DFT results

Formula & Space group & System & Theory & Remark & Result & measured \\
\hline
Zn$_3$WO$_5$ & P3, No. 143 & - & r²SCAN & - & volume 11.4 Å3/atom & - \\
half-Heusler NbRuSb & - & - & r²SCAN & - & magnetization M 0.00 μB per atom & - \\
SiS3 & Pmma & - & r2SCAN+rVV10 & - & formation energy from the elements -0.41 eV per atom & - \\
Au$_2$MoO$_4$ & P4$_2$/mcm, No. 132 & - & r²SCAN & - & ρ$_{calc}$ 8.16 g/cm3; cohesive energy of the solid 4.49 eV per atom & - \\
ZnAl$_2$Si$_2$ & Pmma, No. 51 & - & r²SCAN & - & formation energy from the elements 0.03 eV per atom & - \\
Ni$_2$ZrS$_4$ & I4$_1$/a, No. 88 & - & r2SCAN+rVV10 & - & volume 16.3 Å3/atom & - \\
SrCaGe$_2$O$_6$ & Pmn2$_1$, No. 31 & (110) surface & r²SCAN & - & surface energy per unit area 1.09 J/m2 & - \\
SrMn$_3$HfN$_5$ & Cmcm, No. 63 & - & r²SCAN & - & volume 12.3 Å3/atom & - \\
Ag3NiNbO5 & C2/m & - & r2SCAN+U & - & formation energy from the elements -1.29 eV per atom & - \\
ZnMnCrTe$_3$ & P1, No. 1 & - & r2SCAN+rVV10 & - & volume 24.9 Å3/atom & - \\
CaVO$_2$ & R-3m, No. 166 & - & r²SCAN & - & bulk elastic modulus 151 GPa & - \\
ZnNi$_2$ZrO$_5$ & C2, No. 5 & - & r2SCAN+U & the magnetic order is undecided & magnetization M 0.00 μB per atom & - \\
Cr$_2$Se$_2$S & Pbcn, No. 60 & - & r2SCAN+rVV10 & - & max. atomic moment 2.84 Bohr magnetons; magnetization 0.76 T; magnetic energy difference ΔE = E$_{other}$ − E$_{FM}$ (lowest-energy other order) 25 meV per magnetic atom & - \\
Li7NiPd12B4 & R3 & - & r²SCAN & - & formation energy from the elements -0.39 eV per atom & - \\
vanadyl arsenate (VO(AsO$_4$)) & P4/n, No. 85 & - & r2SCAN+rVV10 & - & volume 11.4 Å3/atom & VO(AsO4) (P21/c): volume 11.92 Å³/atom (298 K, diffraction) \\
IrTa2O7 & P1 & - & r2SCAN+rVV10 & - & ρ$_{calc}$ 9.61 g/cm3; energy relative to the most stable decomposition products 103 meV atom⁻¹; cohesive energy of the solid 6.81 eV per atom & - \\